formula & space group & case & method & remark & VBM depth below vacuum [eV] & lab value \\
\hline
alpha-germanium monosulfide & - & two-dimensional structure, 4-layer stack & rev-vdW-DF2 & - & 5.08 & GeS (orthorhombic (GeS-type, Pnma)): ionisation energy = 5.7 eV (photoemission) \\
B4 zinc oxide & - & (10-10) slab, 8.4-Å-thick slab & PBE+D3+U & - & 6.08 & ionisation energy = 7.82 eV ((10-10) face) \\
Ga2Al3P3As2 & Cm & (010) surface, 5.9 Å film & GGA-PBE & - & 5.34 & - \\
indium aluminum nitride InAlN$_2$ & P3m1 & (11-20) slab, 10.0-Å-thick slab & HSE & - & 5.96 & - \\
hexagonal lanthanum oxide & P-3m1 & (0001) slab, 6.2-Å-thick slab & GGA-PBE & - & 5.61 & - \\
AgO$_4$I & I-42m & (110) slab, 14.7-Å-thick slab & GGA-PBE & - & 6.76 & - \\
theta-alumina & - & (100) slab, 5.8-Å-thick slab & GGA-PBE & - & 6.99 & - \\
HZO (HfZrO$_4$) & Pc & (010) slab, 15.1-Å-thick slab & GGA-PBEsol & - & 7.10 & - \\
cobalt nickel bromide CoNiBr$_4$ & P2/m & two-dimensional structure, thickness 1 layer & rev-vdW-DF2 & - & 5.97 & - \\
orthorhombic cadmium stannate & - & (010) slab, 9.9-Å-thick slab & GGA-PBEsol & - & 5.96 & - \\
tantalum pentoxide (Ta$_2$O$_5$) & Cmmm & (010) slab, 19.5-Å-thick slab & GGA-PBE & - & 5.55 & - \\
ZrSSe & P-3m1 & two-dimensional structure, 3-layer stack & HSE & doubtful & 6.28 & - \\
Al$_3$GaAs$_3$Sb & Cm & (010) slab, 10.2-Å-thick slab & GGA-PBEsol & - & 5.09 & - \\
InGaO3 & R-3 & (0001) surface, 4.8 Å film & GGA-PBEsol & - & 5.30 & - \\
InAlAsBi & R3m & (11-20) slab, 15.6-Å-thick slab & RPBE & - & 4.29 & - \\
hafnium zirconium selenide HfZrSe$_4$ & - & Hf$_\text{Zr}^{0}$ in a sheet, supercell of 24 atoms & GGA-PBEsol & - & 5.52 & - \\
ZrSiN$_2$F$_2$ & - & film with its surfaces parallel to the (010) planes, slab thickness of about 7 Å, indexed in the ordered cell, F atoms nearest the surface replaced with Cl & PW91 & - & 5.93 & - \\
aluminum gallium telluride AlGaTe$_2$ & - & two-dimensional structure & r²SCAN & - & 5.17 & - \\
magnesium zinc oxide MgZnO$_2$ & P3m1 & (11-20) slab, 6.6-Å-thick slab & GGA-PBE & - & 5.80 & - \\
1T-platinum diselenide & P-3m1 & two-dimensional structure, 2-layer stack & LDA & - & 5.03 & - \\
arsenic triselenide (As$_2$Se$_3$) & C2/m & two-dimensional structure, thickness 1 layer & HSE06@PBE & - & 5.42 & - \\
SnGeSe2 & P21/m & sheet, 1 layer & rev-vdW-DF2 & - & 4.96 & - \\
zinc blende SiGe & - & (110) slab, H-passivated thin film, t = 9.9 Å & GGA-PBEsol & - & 4.51 & - \\
alpha-quartz SiO2 & P3221 & (0001) surface, 7.3 Å film & GGA-PBEsol & - & 8.51 & SiO2 (amorphous): ionisation energy = 9.4 eV \\
wurtzite CdTe & P63mc & (10-10) surface, 7.9 Å film & GGA-PBE & - & 5.26 & CdTe (F-43m): ionisation energy = 5.8 eV \\
LaSbTe & P4/nmm & (100) surface, 4.4 Å film & LDA & - & 5.11 & - \\
GaAl$_3$As$_3$Bi & R3m & (11-20) slab, 4.1-Å-thick slab & GGA-PBEsol & - & 5.26 & - \\
Sn$_2$Ge$_2$SSe$_3$ & Pm & two-dimensional structure, thickness 1 layer & rev-vdW-DF2 & doubtful & 4.27 & - \\
Bi2InSbTe6 & Pm & sheet, 2 layers & RPBE+D3 & doubtful & 5.19 & - \\
Al2B2As3Sb & Cm & (010) surface, 9.3 Å film & PBEsol+D3(BJ) & - & 4.84 & - \\
PbSnO2 & R3m & (11-20) surface, 7.6 Å film & GGA-PBE & - & 4.62 & - \\
niobium vanadium oxide NbVO$_5$ & Cm & (010) slab, 9.3-Å-thick slab & GGA-PBEsol & - & 6.65 & - \\